DFT results

Task: estimate the DFT (PBEsol) result for Cu₄LaSn₂ (I4/mcm, no. 140) (at the lattice parameters of SrCu₄Sn₂).
Answer: D(E) averaged from about 0.4 eV below to about 0.4 eV above EF 0.299 states/eV per atom

Q: What does DFT (PBEsol) give for In4GaScP6 (Pmm2)?
A: The enthalpy of formation is -0.33 eV atom⁻¹.

Q: What does DFT (PBEsol) give for NbO₁₆Ta₃Y₄ (C2, no. 5) (at the lattice parameters of Sc₄Ta₃NbO₁₆)?
A: The electron effective mass m* is 1.15 mₑ.

Q: What does DFT (PBEsol) give for CaHfS₃ (R-3, no. 148)?
A: The average volume per atom is 22.9 Å³/atom.

Q: What does r2SCAN meta-GGA give for Cs2TlCl5 (I4mm)?
A: The calculated band-gap energy is 2.64 eV.

Q: What does DFT (PBEsol) give for Al₄CdSb₄Te (R3m, no. 160)?
A: The enthalpy of formation is -0.16 eV atom⁻¹.

Q: What does r2SCAN+D3(BJ) give for C₈H₂₀Cl₄Se₂Sn (P2₁/c, no. 14)?
A: The a-axis lattice constant is 7.030 angstrom, the lattice constant b is 11.46 angstrom, the unit-cell parameter c is 10.20 angstrom, the ρ_calc is 2.177 g/cm³, the average distance from each atom to its closest neighbor is 1.333 angstrom and the interaxial angle β in the conventional cell is 97.24 °.
Experiment gives it a = 7.124, b = 11.536, c = 10.243 Å (single crystal, 120 K, single-crystal X-ray diffraction, on the paper's own axes).

Task: estimate the SevenNet-l3i5 (machine-learned potential) result for FK₃S (Pm-3m, no. 221).
Answer: enthalpy of formation -1.68 eV atom⁻¹

Q: What does DFT (PBEsol) give for Au6InSn2 (C2/m)?
A: The enthalpy of formation is -0.11 eV atom⁻¹.

Q: What does B3LYP give for CH₆F₆N₃As (R-3m, no. 166)?
A: The calculated direct band gap is 5.340 eV.

Task: estimate the rVV10 result for C₄H₁₁NO₂S (Pmn2₁, no. 31).
Answer: enthalpy of formation -0.39 eV atom⁻¹

Task: estimate the r2SCAN-L result for Mg4Zn3CdSe8 (C2) (+4.5% uniaxial strain along [001], other dimensions held).
Answer: calculated band-gap energy 1.90 eV

Task: estimate the HSE06 hybrid DFT result for Ba4Hf3O10 (I4/mmm) (-1% uniaxial strain along [001]).
Answer: mean ε_trans 0.215 %

Q: What does r2SCAN meta-GGA give for CaCoFeGe2 (I-4m2) (remark: doubtful)?
A: The enthalpy of formation is -0.32 eV atom⁻¹.

Task: estimate the SevenNet-0 (machine-learned potential) result for Ruddlesden–Popper Ba₃Hf₂S₇ (I4/mmm, no. 139) (under +3.6% shear between [110] and [001]).
Answer: ΔE vs. the undeformed cell 2.067 meV per atom and τ 0.679 GPa

Task: estimate the DFT (PBEsol) result for Ag₃In₂Sn₂ (I4mm, no. 107).
Answer: average volume per atom 21.5 Å³/atom

Task: estimate the PET-OMat-S (machine-learned potential) result for Bi₂Ge₂Te₅ (P1, no. 1) (P1 atomic arrangement with 56% mixed pairs).
Answer: energy relative to the Cm ordering 0.465 meV per atom

Q: What does SCAN give for Al6Si5 (R-3c) (at 20 GPa)?
A: The electron effective mass m* is 0.21 mₑ.

Task: estimate the DFT (PBEsol) result for CuNdNi₄ (Cmmm, no. 65) (+0.75% biaxial strain parallel to (001)) (remark: doubtful: the run may have ended in a false, metastable or unconverged electronic or spin state).
Answer: net spin moment 0.42 μB/atom

Task: estimate the DFT (PBEsol) result for K2Cu (P6/mmm).
Answer: average volume per atom 34.4 Å³/atom

Q: What does r2SCAN meta-GGA give for InNi₈ (I4/mmm, no. 139) (ferromagnetic (001) sheets with alternating magnetization)?
A: The D(E) averaged from about 0.4 eV below to about 0.4 eV above EF is 1.794 states/eV per atom, the largest atomic spin magnetic moment is 0.123 μB and the energy with respect to the ferromagnetically initialized state is 47.91 meV per Ni atom.

Q: What does r2SCAN meta-GGA give for Fe₄SiTi₃ (Im-3m, no. 229) (under 10 GPa)?
A: The D(E) averaged from about 0.2 eV below to about 0.2 eV above EF is 0.104 states/eV per atom.

Q: What does DFT (PBEsol) give for CrWNi10 (Cm)?
A: The Ni-site bond length averaged over the 12 nearest neighbours is 2.483 angstrom.

Q: What does CHGNet 0.3.0 (machine-learned potential) give for Ag₃Ti (I4/mmm, no. 139)?
A: The average volume per atom is 17.7 Å³/atom.

Task: estimate the DFT (PBEsol) result for P₂Pt₅Y₂ (P4/mmm, no. 123) (remark: doubtful).
Answer: D(E) averaged from about 0.2 eV below to about 0.2 eV above EF 0.343 states/eV per atom

Task: estimate the HSE06 hybrid DFT result for HgPb₄Te₅ (C2/m, no. 12).
Answer: Hg-site bond length averaged over the 6 nearest neighbours 3.134 angstrom

Q: What does HSE06 hybrid DFT give for MgPbSe₃Zn (P3m1, no. 156) (at the lattice parameters of PbCdZnSe₃)?
A: The calculated direct band gap is 2.139 eV.

Task: estimate the PET-MAD-S 1.6 (machine-learned potential) result for Ge₃Y₄ (I-43d, no. 220) (under 1.5 GPa).
Answer: average volume per atom 24.3 Å³/atom

Q: What does r2SCAN meta-GGA give for FeInRh₂ (Fm-3m, no. 225)?
A: The average volume per atom is 15.0 Å³/atom.

Q: What does DFT-LDA give for VTe (Cmcm)?
A: The net spin moment is 0.00 μB/atom.

Task: estimate the HSE06 hybrid DFT result for AgC₂Li (P-6m2, no. 187) (-1.5% biaxial strain parallel to (0001)).
Answer: average volume per atom 16.4 Å³/atom

Task: estimate the rev-vdW-DF2 result for Sn3Si5C6Ge2 (P3m1) (-0.8% biaxial strain in the (0001) plane).
Answer: D(E) averaged from about 0.4 eV below to about 0.4 eV above EF 0.169 states/eV per atom, ΔE vs. the undeformed cell 1.785 meV per atom and mean in-plane normal stress in the tension-positive convention -2.393 GPa